Simulation summary

PET-MAD-S 1.6+D3(BJ) (machine-learned potential) run on Sb2Te3 (R-3m), (0001) biaxial strain, ε = +1% (remark: without LO-TO splitting) finished: highest Γ-point phonon frequency = 176 cm⁻¹; vs experiment: unstrained Sb2Te3 (rhombohedral layered tetradymite type, R-3m): highest zone-centre phonon = 165.3 cm⁻¹ (single crystal, 300 K, Raman spectroscopy)
PBE run on GaInAl2O6 (R3) finished: calculated minimum vertical band gap = 2.909 eV
PBEsol run on Ti2GeO6 (C2) finished: K_0 = 9 GPa
PET-OMAD-S (machine-learned potential) run on Al2Ru4NbTi (P4/mmm) finished: volume = 14.0 Å³ per atom